Computed values

At the PBEsol level, CuSn$_{4}$ (space group Ccce) shows a N(E) within ~0.2 eV of E$_{F}$ of 0.468 states/eV per atom.
According to PBEsol, the (110) surface plane of cubic GaP (3.8 Å film) has an E$_{vac}$ − E$_{VBM}$ of 5.57 eV. As measured, it has an ionisation energy of 5.98 eV (single crystal, (110) face, 1x1 surface).
At the PET-OMat-S (machine-learned potential) level, the (100) surface plane of Pb$_{5}$Se$_{3}$Te$_{2}$ (space group C2/m) (19.1 Å film) shows a specific surface energy of 0.29 J/m^2.
According to PBEsol, Ni$_{2}$Pt$_{2}$GeSi$_{3}$ (space group Pm) (remark: doubtful: it includes the strain energy of another functional's geometry) has an E$_{mix}$ (ref. Ni$_{4}$GeSi$_{3}$ and Pt$_{4}$GeSi$_{3}$, both Pm) of 14.48 meV atom⁻¹.
According to MACE-MPA-0 (machine-learned potential), Na4BiSb3Se8 (space group R-3m) has an E$_{f}$ of -0.67 eV atom⁻¹.
According to PBE+D3, the (100) surface plane of Ga$_{4}$AlP$_{5}$ (space group I$\bar{4}$) (13.1 Å film) has an electron affinity (EA) of 3.32 eV.
According to MACE-MPA-0+D3(BJ) (machine-learned potential), the (010) facet of monoclinic NaSc2AgO4 (space group C2/m) (slab thickness = 6.4 Å) has a specific surface energy of 1.51 J/m^2.
According to SevenNet-l3i5+D3(BJ) (machine-learned potential), the (100) surface plane of Mg$_{3}$SSe$_{2}$ (space group I$\bar{4}$m2) (6.2 Å film) has a specific surface energy of 0.75 J/m^2.
At the PBEsol level, B1 InN shows a maximum phonon frequency at Γ (simulation cell) of 479.1 1/cm.
At the PBEsol level, the (110) surface plane of AuCuAl$_{4}$ (space group Cmme) (6.6 Å film) shows a specific surface energy of 1.05 J/m^2.
At the r2SCAN+D3(BJ) level, a 2D sheet of ZrSn$_{2}$S$_{3}$Se$_{3}$ (space group Cm) (2 layers) shows an avg. NN distance r$_{NN}$ of 2.601 Å, a thickness between the outermost atoms of 9.362 Å and an average layer spacing d$_{avg}$ of 6.142 Å.
At the SevenNet-l3i5 (machine-learned potential) level, vanadium replacing hafnium in HfFe$_{2}$ (space group Fd$\bar{3}$m) (1 in 8) shows a substitutional energy of 0.61 eV.
At the LDA level, the (100) surface of RhO2 (space group P42/mnm) (11.2 Å film) shows a vacuum work function of 6.78 eV.
At the SevenNet-0 (machine-learned potential) level, La8O8TeSSe2 (space group C2/m) shows an E$_{f}$ of -3.10 eV atom⁻¹.
According to PET-OMAD-S (machine-learned potential), the (010) surface of MgYRu (space group Cmcm) (9.1 Å film) has a specific surface energy of 1.24 J/m^2.
At the r2SCAN+rVV10 level, a neutral molybdenum antisite on the aluminum site (next to 10 Al and 2 Mo) in MoAl$_{5}$ (space group R$\bar{3}$c) (48-atom cell, Mo-rich) shows a formation energy of 0.53 eV.
According to HSE06@PBE, a neutral vacancy on the sulfur sublattice (site 1 of 4) in KSbP$_{2}$S$_{7}$ (space group C2) (33-atom cell) has a calculated largest energy gap near the Fermi level of 3.226 eV and a calculated HOMO-LUMO energy gap ΔE$_{HL}$ of 3.226 eV.
According to LDA, a neutral Sn vacancy (site 1 of 3) in Sn3Ge3N8 (space group Pm) (28-atom cell) has a net μ$_{spin}$ per cell of 4 Bohr magnetons and a maximum local spin moment of 0.776 Bohr magnetons.
According to PBEsol, a neutral vacancy on the aluminum sublattice (site 2 of 2) in hexagonal Laves phase ZrAl$_{2}$ (36-atom cell, Al-rich) has a formation energy of 2.15 eV.
At the PBEsol level, B2 TiOs (space group Pm-3m) shows an atomic volume of 14.3 Å^3/atom. In experiments on it, the volume is 14.61 Å³/atom (diffraction).
At the PBEsol level, the (0001) surface of Pb3Sn (space group P63/mmc) (11.3 Å film) shows a vacuum work function of 3.96 eV.
At the PBE level, a neutral vacancy on the sulfur sublattice in cooperite (PtS) (under -0.75% of biaxial strain in the (001) plane, 32-atom cell, S-rich) (remark: doubtful: it includes the strain energy of another functional's geometry) shows a formation energy of 2.90 eV.
At the AM05 level, lead replacing zirconium in ZrSnTe (space group P4/nmm) (1 in 8) (remark: doubtful: it includes the strain energy of another functional's geometry) shows a substitutional energy of 2.41 eV.
According to LDA, a 2D sheet of GaS (space group R3m) (2 layers) has a cleaving energy of 0.14 J/m^2.